Calculated properties

compound  symmetry  system  method  remark  calculated band gap [eV]  measured
D019 Co3Pt  P63/mmc  (0001) surface, 6.1 Å film  HSE06  -  0.00  -
PbCs2F6  P-3m1  -  r²SCAN+SOC  -  4.53  -
Ti5Ru3  P4/mmm  -  r2SCAN  -  0.00  -
Cs2PdBi2  Cmcm  (010) surface, 22.7 Å film  r2SCAN  -  0.74  -
μ-Ni6Ta7 (10-11) surface  -  8.3 Å film  HSE06  -  0.00  -
BiCuSF2 (100) surface  Cmcm  7.7 Å film  HSE06  -  3.44  -
Tl2ReCl2Br4  C2/m  -  r2SCAN  not the ground state  1.37  -
AgYSe2  P212121  -  HSE06  -  2.10  -
Co2TaTi (110) surface  P4/mmm  6.0 Å film  HSEsol  -  0.00  -
Zn3CdSe2Te2 (11-20) surface  P3m1  10.5 Å film  HSE06  -  2.23  -
Al5ScN6 (10-10) surface  P31m  9.6 Å film  HSE06  -  4.19  -
Rh2MgCa2 (100) surface  P4/mbm  10.4 Å film  r2SCAN  -  0.00  -
FeMnGe  Pnma  -  HSE06  -  0.00  -
SnPdAu2  I-4m2  -  HSE06  -  0.00  -
wurtzite cadmium telluride (10-10) surface  P63mc  15.8 Å film  PBE0@PBE  -  2.46  CdTe (P63mc): band gap 1.47 eV (film, UV-Vis absorption)
Ti2Ni2Sn  P42/mnm  -  HSE06  -  0.00  -
Nb5V  C2/m  (110) surface, 12.2 Å film  r2SCAN  -  0.00  -
BiKSe2  R3m  -  PBEsol  -  0.95  BiKSe2 (R-3m): band gap 1.09 eV (powder, diffuse reflectance)
Cu3NiPt (010) surface  Imm2  3.5 Å film  PBEsol+DMFT  -  0.00  -
Ca4Tl4S4Br3Cl  R3m  -  HSE06  -  3.14  -
Cd3BeS4 (100) surface  I-42m  11.2 Å film  HSEsol  -  1.67  -
manganese aluminum (MnAl)  Pmma  (100) facet, 14.9 Å film  HSE06  -  0.00  -
ZrTeSe4  P2/m  -  HSE06+D3  -  1.19  -
SnBe2SiP4 (100) surface  I-4  10.5 Å film  HISS  -  0.25  -
AuPd2Ca3 (010) surface  Cmmm  7.4 Å film  MS-B86bl  -  0.00  -
NiPtS4  P2/m  free-standing 2D crystal, 1 layer  N12-SX  -  1.50  -
Y6AsBi3Sb2  C2  -  HSE06  -  0.00  -
Pt3Ru2  R-3m  -  optB88-vdW  -  0.00  -
RhIr2Mg6  P-3m1  -  HSE06  -  0.00  -
Al3B5N5P3  Cm  free-standing 2D crystal, 2 layers  HSE06+D3(BJ)  doubtful: the cell may not be fully relaxed  1.43  -
GaMgAs  C2  -  r²SCAN+rVV10  -  0.33  -
V-phase AlSc2Si2 (100) surface  -  19.6 Å film  PBEsol  -  0.00  -